Calculations on the Hf-Cd compound Hf$_2$Cd (#139) with GGA-PBE yield a volumetric mass density of 11.85 g/cm³, a mean NN distance of 3.068 Å, a lattice constant a of 3.085 Å, a lattice parameter c of 13.83 Å and a mean distance d$_{avg}$ of the 12 nearest atoms from the Hf site of 3.125 Å. Experimentally, it has a = 3.27, c = 11.88 Å (MoSi2 type).
Calculations on the Li-Ag compound Li$_2$Ag (#160) with GGA-PBE yield a mean density of states in a window of roughly ±0.2 eV centred on E$_F$ of 0.365 states/eV per atom and a ⟨v$_F$⟩ of 8.787 10⁵ m/s.
With GGA-PBEsol, we obtain for the tantalum niobium vanadium nitride Ta$_2$Nb$_3$VN$_6$ (#156) (P3m1 order with 10% unlike pairs) a calculated VBM–CBM gap of 0.0 eV.
Calculations on the hafnium zirconium nitride HfZr$_5$N$_6$ (#12) (+1.5% uniaxial strain along [001], other dimensions held) with GGA-PBE yield a mean density of states in a window of roughly ±0.4 eV centred on E$_F$ of 0.328 states/eV per atom, a strain energy per atom of 3.536 meV per atom and a uniaxial tensile stress (negative in compression) of 6.676 GPa.
With vdW-DF-cx, we obtain for a two-dimensional structure of Mo$_2$SSe$_3$ (-3% uniaxial strain along a shortest lattice vector) (remark: doubtful) an electron affinity χ of 3.8 eV.
Calculations on Si$_2$N$_2$O (disilicon dinitride oxide) (#36) (-1.2% uniaxial strain along [100]) with GLLB-SC yield an effective mass of electrons of 0.48 m_e.
Calculations on LaTaO$_4$ (lanthanum tantalate) (#12) with AM05 yield a ΔE$_f$ of -3.2 eV/atom.
With GGA-PBE, we obtain for the iron cobalt boride Fe$_3$CoB$_4$ (#6) (+1% uniaxial strain along [001]) a calculated VBM–CBM gap of 0.0 eV.
Calculations on a two-dimensional structure of InGe$_2$SbS$_5$ with GGA-PBE (remark: doubtful) yield an ionisation energy of 5.5 eV.
Calculations on trigonal tellurium (#154) (-1.6% uniaxial strain along [1-100]) with revPBE yield a cell volume per atom of 36 A^3/atom. In experiments on unstrained Te (P3121), the volume is 33.99 Å³/atom (diffraction).
Calculations on the sodium lanthanum hafnium oxide NaLaHf$_2$O$_6$ (#123) (at 12 GPa) with GGA-PBE yield a Voigt–Reuss–Hill shear modulus of 87.40 GPa, a Young's modulus E in the Hill approximation of 231.3 GPa, an elastic tensor component C$_{12}$ of 95.62 GPa, an elastic tensor component C$_{13}$ of 135.9 GPa and an elastic tensor component C$_{44}$ of 55.35 GPa.
Calculations on the Pd-Co compound PdCo$_5$ (#187) (+1.2% biaxial strain in the (11-20) plane) with MEAM (force field) yield a strain energy per atom of 3.791 meV per atom and a direction-averaged in-plane stress σ$_{ip}$ (positive for tension) of 4.233 GPa.
Calculations on the magnesium zinc oxide Mg$_4$ZnO$_5$ (#166) (+1.5% biaxial strain in the (10-10) plane) with GGA-PBE yield an orientationally averaged effective hole mass (harmonic average) of 1.245 m_e, a strain energy per atom of 4.358 meV per atom and a direction-averaged in-plane stress σ$_{ip}$ (positive for tension) of 4.628 GPa.
Calculations on the tin germanide SnGe$_7$ (#25) with PET-MAD-S 1.6 (machine-learned potential) yield a ΔE$_f$ of 0.0 eV/atom.
With rev-vdW-DF2, we obtain for Nb$_4$SeTe$_7$ (#6) a ΔE$_f$ of -0.5 eV/atom.
Calculations on the cesium aluminum gallium sulfide Cs$_2$AlGaS$_4$ (#5) (+1.2% biaxial strain in the (001) plane) with rev-vdW-DF2 yield a strain energy per atom of 0.842 meV per atom and a direction-averaged in-plane stress σ$_{ip}$ (positive for tension) of 0.358 GPa.
With PW91, we obtain for LiBiI4 (Imma) (+1% biaxial strain in the (001) plane, other dimensions held) a calculated VBM–CBM gap of 1.7 eV.
Calculations on B1 zirconium mononitride (-1.5% biaxial strain in the (001) plane) with GGA-PBEsol yield a mean density of states in a window of roughly ±0.2 eV centred on E$_F$ of 0.320 states/eV per atom, a ⟨v$_F$⟩ of 10.39 10⁵ m/s, a strain energy per atom of 11.74 meV per atom and a direction-averaged in-plane stress σ$_{ip}$ (positive for tension) of -10.75 GPa.
Calculations on MnHI (#194) with SevenNet-0 (machine-learned potential) yield a min. optical phonon freq. at Γ (imag. as negative) of 35.71 1/cm.
Calculations on SbGaN$_2$ (#156) with GGA-PBE yield a min. optical phonon freq. at Γ (imag. as negative) of 68.76 1/cm.
Calculations on the Zr-Mn-Al compound ZrMn$_4$Al$_8$ (#139) with GGA-PBEsol yield a mean density of states in a window of roughly ±0.4 eV centred on E$_F$ of 0.666 states/eV per atom.
Calculations on berlinite (aluminium phosphate) (#152) (-1.6% biaxial strain in the (11-20) plane) with PBE0@PBE yield a calculated VBM–CBM gap of 8.6 eV. Experiment gives unstrained AlPO4 (phase not stated) an optical gap of 8.1 eV.
Calculations on the manganese zinc sulfide MnZnS$_2$ (#8) with GGA-PBEsol yield a calculated VBM–CBM gap of 1.0 eV.
Calculations on ZrMoCN (P-3m1) with GGA-PBEsol yield a mean density of states in a window of roughly ±0.2 eV centred on E$_F$ of 0.577 states/eV per atom.
Calculations on SnMg$_2$SiO$_6$ (#146) with GGA-PBEsol yield a K$_0$ of 166 GPa.
Calculations on the indium aluminum nitride In$_2$AlN$_3$ (#164) (at 2 GPa) with revPBE+D3(BJ) yield a calculated E$_g$^dir of 1.224 eV.
With LAK, we obtain for the barium zirconium tin oxide Ba$_2$ZrSnO$_6$ (#123) (+1.2% biaxial strain in the (110) plane) a strain energy per atom of 3.726 meV per atom and a direction-averaged in-plane stress σ$_{ip}$ (positive for tension) of 3.653 GPa.
With optB88-vdW, we obtain for the Y-Pt-Ga compound YPt$_2$Ga$_2$ (#139) (-3% biaxial strain in the (110) plane) a mean density of states in a window of roughly ±0.2 eV centred on E$_F$ of 0.496 states/eV per atom.
With GGA-PBEsol, we obtain for the strontium yttrium cobalt oxide SrY$_2$CoO$_5$ (#71) (-1.2% biaxial strain in the (001) plane) (remark: doubtful: the k-mesh, or the interpolation on it, may be too coarse) a magnetization M of 0.2 Bohr magnetons per atom.
With optB88-vdW, we obtain for LiMgPdSn-type CoFeMnGe a magnetization M of 1.0 Bohr magnetons per atom. Measurements on it find a saturation moment per atom of 1.02 μB (polycrystal, 5 K, saturation magnetisation).
Calculations on ZnHgSTe (#25) (-0.8% biaxial strain in the (001) plane) with AM05 yield a calculated VBM–CBM gap of 0.0 eV.
With r²SCAN, we obtain for MgSn2ZnO4 (P4mm) an effective mass of electrons of 0.37 m_e.